With GGA-PBE, we obtain for ScNiB2 [Pnma] a bulk modulus of 186 GPa.
With r2SCAN+rVV10, we obtain for CsAg(NO3)2 [C2/m] a bulk modulus of 27 GPa.
With r²SCAN, we obtain for CrRh2Te4 [C2/m] a bulk modulus of 64 GPa.
With r2SCAN+rVV10, we obtain for Ce2CdN2Te2 [P42/nmc] a bulk modulus of 70 GPa.
With r²SCAN, we obtain for ReCoB [Pnma] a bulk modulus of 374 GPa.
Calculations on Ti2W2N3 [R-3m] with r²SCAN yield a bulk modulus of 330 GPa.
With r²SCAN, we obtain for Gd2Ag2Cd [P4/mbm] a bulk modulus of 66 GPa.
Experiment gives MnO(OH) (P21/c) a bulk modulus of 91 GPa (powder, high-pressure X-ray diffraction to 10.1 GPa). Calculations on γ-MnO(OH) [P21/c] with r2SCAN+U yield a bulk modulus of 109 GPa.
Calculations on LuRu3Si2 [P6/mmm] with r²SCAN yield a bulk modulus of 200 GPa.
Calculations on Cs2MnVF6 [P4/mmm] with r2SCAN+U yield a bulk modulus of 71 GPa.
With r²SCAN, we obtain for KSb(PO4)2 [R-3] a bulk modulus of 29 GPa.
Calculations on Nb2Al [I4/mmm] (no spin) with r²SCAN yield a bulk modulus of 156 GPa.